TcSc2 (I4/mmm, tetragonal)
functional: anisotropic Eliashberg theory in PBEsol
Tc (aniso. Eliashberg): 5.6 K

OsB2 (P63/mmc)
functional: anisotropic Eliashberg theory in PBEsol
Tc (aniso. Eliashberg): 6.8 K
measured: OsB2 (Pmmn): superconducting temperature 2.1 K (by heat capacity, on a single crystal)

AlMoNb2 (P42/mmc, tetragonal)
functional: anisotropic Eliashberg theory in PBEsol
Tc (aniso. Eliashberg): 20.0 K

Hf2GeAs3 (P-4m2)
functional: anisotropic Eliashberg theory in PBEsol
Tc (aniso. Eliashberg): 1.0 K

SrAu2Si2 (P4/nmm)
functional: anisotropic Eliashberg theory in PBEsol
Tc (aniso. Eliashberg): 0.8 K

Be3Cu2Pt (R3m, rhombohedral)
functional: anisotropic Eliashberg theory in PBEsol
Tc (aniso. Eliashberg): 0.9 K

In3TlTe2 (P3m1, trigonal)
functional: anisotropic Eliashberg theory in PBEsol
Tc (aniso. Eliashberg): 1.2 K

CuPt-type AgPd
functional: anisotropic Eliashberg theory in PBEsol
Tc (aniso. Eliashberg): 0.0 K

GaCu2Sr2 (P-3m1, trigonal)
functional: anisotropic Eliashberg theory in PBEsol
Tc (aniso. Eliashberg): 0.0 K

In5Y2Ge (Pmmm, orthorhombic)
functional: anisotropic Eliashberg theory in PBEsol
Tc (aniso. Eliashberg): 0.1 K

Sc3PbN (Pm-3m)
functional: anisotropic Eliashberg theory in PBEsol
Tc (aniso. Eliashberg): 1.2 K

MgCu2-type Al2Lu
functional: anisotropic Eliashberg theory in PBEsol
Tc (aniso. Eliashberg): 0.2 K
measured: superconducting temperature 1.02 K (C15 (Cu2Mg type))

AlZn2Li (Pmmn, orthorhombic)
functional: anisotropic Eliashberg theory in PBEsol
Tc (aniso. Eliashberg): 0.0 K

GaNaSi (P4/nmm, tetragonal)
functional: anisotropic Eliashberg theory in PBEsol
Tc (aniso. Eliashberg): 0.4 K

YbTl3 (Pm-3m)
functional: anisotropic Eliashberg theory in PBEsol
Tc (aniso. Eliashberg): 0.4 K

Pd4BiAs3 (Imm2)
functional: anisotropic Eliashberg theory in PBEsol
Tc (aniso. Eliashberg): 0.7 K

Al3CuSc3Ge2 (P-62m, hexagonal)
functional: anisotropic Eliashberg theory in PBEsol
Tc (aniso. Eliashberg): 0.2 K

BiPb3Ni4Zr4 (P-43m, cubic)
functional: anisotropic Eliashberg theory in PBEsol
Tc (aniso. Eliashberg): 0.0 K

RhCdSb (F-43m)
functional: anisotropic Eliashberg theory in PBEsol
Tc (aniso. Eliashberg): 2.7 K

CsCl-type LuHg (Pm-3m)
functional: anisotropic Eliashberg theory in PBEsol
Tc (aniso. Eliashberg): 0.2 K

TlHgNa4Sb (R3m, rhombohedral)
functional: anisotropic Eliashberg theory in PBEsol
Tc (aniso. Eliashberg): 0.9 K

MgHfBi (I4/mmm)
functional: anisotropic Eliashberg theory in PBEsol
Tc (aniso. Eliashberg): 0.0 K

PdBaSi (P213, cubic)
functional: anisotropic Eliashberg theory in PBEsol
Tc (aniso. Eliashberg): 0.0 K

AlIrLi2 (F-43m, cubic)
functional: anisotropic Eliashberg theory in PBEsol
Tc (aniso. Eliashberg): 0.0 K

PbIn3Tl2Ba5 (P-6m2, hexagonal)
functional: anisotropic Eliashberg theory in PBEsol
Tc (aniso. Eliashberg): 0.5 K

Ra3Mg2Hg (P4/mmm)
functional: anisotropic Eliashberg theory in PBEsol
Tc (aniso. Eliashberg): 0.0 K

AgNbLi2B4 (P-6m2, hexagonal)
functional: anisotropic Eliashberg theory in PBEsol
Tc (aniso. Eliashberg): 0.0 K

MoNb2ZrN4 (P-6m2, hexagonal)
functional: anisotropic Eliashberg theory in PBEsol
Tc (aniso. Eliashberg): 0.9 K

Cr3Si-type HgTi3
functional: anisotropic Eliashberg theory in PBEsol
Tc (aniso. Eliashberg): 0.0 K

Zr2CSe MAX phase (P63/mmc)
functional: anisotropic Eliashberg theory in PBEsol
Tc (aniso. Eliashberg): 0.0 K

ZrGeSb (P4/nmm, tetragonal)
functional: anisotropic Eliashberg theory in PBEsol
Tc (aniso. Eliashberg): 0.0 K

PtIrCsAs2 (I-4m2, tetragonal)
functional: anisotropic Eliashberg theory in PBEsol
Tc (aniso. Eliashberg): 4.9 K